Formula  Symmetry  Case  experimental value  Functional  Remark  Result
α-potassium ytterbium tungstate  -  -  -  HSE06+D3  -  volume 13 Å³/atom
cerium hexaboride  Pm3̄m, no. 221  -  a = 4.14 Å (cubic)  PBE0  -  lattice constant a 4.125 Å
thorium oxytelluride  P4/nmm, no. 129  -  optical gap 1.45 eV (at an unstated temperature, by optical absorption, on a single crystal)  r²SCAN+rVV10, corrected for spin-orbit coupling  -  theoretical least direct gap 0.27 eV
AgBiP₂Se₆  R3̄, no. 148  -  a = 6.652, c = 39.615 Å (single crystal, 298 K, single-crystal X-ray diffraction)  MS2  -  lattice constant a 6.668 Å; lattice constant c 42.345 Å
body-centered orthorhombic beryllium hydride  -  -  -  r²SCAN+rVV10, Reuss's bound, as under hydrostatic pressure  -  bulk modulus 28 GPa
Li2MoO4  R-3  -  static permittivity 5.5 (ceramic, at microwave frequency)  r²SCAN  -  static permittivity 5
calomel (mercurous chloride)  -  -  a = 4.479, c = 10.905 Å (diffraction)  RPBE  it relaxed far from the starting structure  lattice constant a 5.645 Å; lattice constant c 11.294 Å
tetragonal thallium indium ditelluride  -  structure relaxed with r2SCAN+rVV10  -  G0W0 from PBE  -  theoretical least direct gap 1.22 eV